Compound, Symmetry, Case, Theory, Result, expt.
orthorhombic nickel monogermanide, -, -, r2SCAN-L, mean atomic volume 13.6 Å^3/atom, volume 13.40 Å³/atom (diffraction)
GaGeO2(AsO4), "C2, no. 5", -, r2SCAN+rVV10, magnetization M 0.00 Bohr magnetons per atom, -
Nb6O, "Fddd, no. 70", -, PBEsol, mean atomic volume 16.0 Å^3/atom, -
BaCd2As2, "I4/mmm, no. 139", -, r2SCAN+rVV10, density 6.52 g/cc; energy relative to competing phases 55 meV atom⁻¹; cohesive energy of the solid 2.95 eV atom⁻¹, -
Hf2ZrB6, P6/mmm, -, r²SCAN, density 9.45 g/cc; energy relative to competing phases 1 meV atom⁻¹; cohesive energy of the solid 7.24 eV atom⁻¹; density of states at the Fermi level 0.08 per eV per atom, -
AlGe2VO8, "Cmmm, no. 65", -, r2SCAN+rVV10, magnetization M 0.00 Bohr magnetons per atom, -
KLa3Te4, P63/mmc, -, r2SCAN+rVV10, magnetization M 0.00 Bohr magnetons per atom, -
high-temperature germanium(IV) selenide, -, -, HSE06, calculated band gap 2.44 eV, band gap 2.5 eV (crystalline)
Ca3Mn2O5, R-3m, "ion: H, by: interstitial, directions: 1", "r2SCAN (on a learned potential's structures, which DFT didn't relax again where its forces were small, with any size correction from that potential's own relaxations)", diffusion barrier of interstitial hydrogen along the most favourable path 0.47 eV, -
CsTa20Te3Se5, "Cm, no. 8", -, r2SCAN+rVV10, mean atomic volume 23.4 Å^3/atom, -
Mg3FeGeO6, C2, (021) surface, r²SCAN, specific surface energy 1.15 J m-2, -
MgVO3, "P-1, no. 2", -, HSE06, calculated Eg (direct) 3.05 eV, -
KInSe2, I4/mcm, -, r²SCAN, modulus of rigidity 15 GPa; Young's modulus 37 GPa, -
TaMoBC, "Cmcm, no. 63", (010) surface plane, r²SCAN, Ead of H using r²SCAN -0.24 eV; CH3 adsorption energy (r2SCAN) 0.38 eV; r2SCAN adsorption energy of H relative to that of CH3 -0.62 eV, -
HgCd2SiO5, P4/nmm, -, r²SCAN, mean atomic volume 13.1 Å^3/atom, -
low-temperature Mn4Al11, -, -, r²SCAN, enthalpy of formation -0.22 eV atom⁻¹, formation enthalpy -318.1 kJ/mol
Si2ON2 (disilicon dinitride oxide), "Imm2, no. 44", (100) surface plane, r²SCAN, specific surface energy 1.89 J m-2, -
K2ZrTe3, "C2/m, no. 12", -, r2SCAN+rVV10, density 4.39 g/cc; energy relative to competing phases -37 meV atom⁻¹; cohesive energy of the solid 3.76 eV atom⁻¹, -
CaCu4Au3O12, Im-3, (111) surface, r²SCAN, specific surface energy 1.36 J m-2, -
TiCuGaGe, "Pmmm, no. 47", (100) surface plane, r²SCAN, specific surface energy 1.15 J m-2, -
Li2MgO2, "P-3m1, no. 164", -, r2SCAN+rVV10, density 2.79 g/cc; energy relative to competing phases 31 meV atom⁻¹; cohesive energy of the solid 4.53 eV atom⁻¹, -
KNa5Ba3O6, "P2_1/m, no. 11", -, HSE06, calculated Eg (direct) 4.17 eV, -
Zr2Ru3OsSi2, "R3m, no. 160", -, DD-RSH-CAM with spin-orbit coupling, calculated lowest direct band-to-band transition energy minus band gap in DD-RSH-CAM 0.13 eV, -
MgNiIr5CdB2, "Cmmm, no. 65", -, r²SCAN, density 15.14 g/cc; cohesive energy of the solid 5.81 eV atom⁻¹; density of states at the Fermi level 0.339 per eV per atom, -